1. Mo4S2Se3Te3 [Pm]: PBE+D3(BJ) atomic volume 20.9 Å3/atom
2. ordered Hf₀.₅Zr₀.₅O₂ [Pc, No. 7]: SevenNet-l3i5 (machine-learned potential) atomic volume 11.6 Å3/atom
3. ordered Sc₀.₂₅Al₀.₇₅N [P3m1, No. 156]: PET-OMat-S (machine-learned potential) atomic volume 11.6 Å3/atom
4. GeBiSbS₄ [Cm, No. 8]: optB88-vdW atomic volume 24.6 Å3/atom
5. ordered Ga₀.₅Al₀.₅As₀.₅P₀.₅ [Cm, No. 8], -1.5% strain applied along the [100] axis: r2SCAN atomic volume 21.4 Å3/atom
6. 51R-carborundum [R3m, No. 160], +1.5% strain applied along the [0001] axis: PBEsol atomic volume 10.5 Å3/atom; vs measured: unstrained SiC (51-layer polytype, R3m): volume = 10.34 Å³/atom (diffraction)
7. delafossite CuInO2 [R-3m], -1.6% biaxial strain in the (10-10) plane: PBE atomic volume 14.0 Å3/atom; vs measured: unstrained CuInO2 (R-3m): volume = 13.60 Å³/atom (diffraction)
8. CaF2-type cobalt disilicide, +1.5% (001) biaxial strain: GFN1-xTB (tight binding) atomic volume 13.8 Å3/atom; vs measured: unstrained CoSi2 (Fm-3m): volume = 12.87 Å³/atom (diffraction)
9. Ta₃Ge₂Si₄ [C2, No. 5]: PBE atomic volume 15.2 Å3/atom
10. ordered Hg₀.₅Zn₀.₅S₀.₅Te₀.₅ [R3m, No. 160], P = 2 GPa: LDA atomic volume 24.7 Å3/atom
11. ordered Al₀.₂₅In₀.₇₅P [P4̄3m, No. 215], -1% strain applied along the [110] axis: PET-OMat-S (machine-learned potential) atomic volume 24.7 Å3/atom
12. GeSi₈C [Imm2, No. 44]: MACE-MPA-0 (machine-learned potential) atomic volume 18.4 Å3/atom